Simulation summary

Within GW (G0W0@PBE), CaPb₂Hf₃O₉ [Cmmm, No. 65] is found to have a theoretical minimum direct energy gap of 3.753 eV.
In experiments on C27H20OSe2 (P-1), a = 10.93, b = 13.673, c = 8.052 Å (single crystal, 298.2 K, single-crystal X-ray diffraction, on the paper's own axes). C₂₇H₂₀OSe₂ [P1̄, No. 2] was studied in HSE06+D3, where its lattice parameter a equals 7.958 Å, its cell parameter along the b axis equals 10.84 Å, its c-axis lattice parameter equals 13.50 Å, its volumetric mass density equals 1.607 g/cc and its average nearest-neighbor distance equals 1.177 Å.